Calculations on the (10-10) surface of Mg3N2 (P63/mmc) (12.0 Å film) with GGA-PBEsol yield a theoretical band-gap energy of 0.31 eV. Experiment gives bulk Mg3N2 (Ia-3) a band gap of 2.8 eV.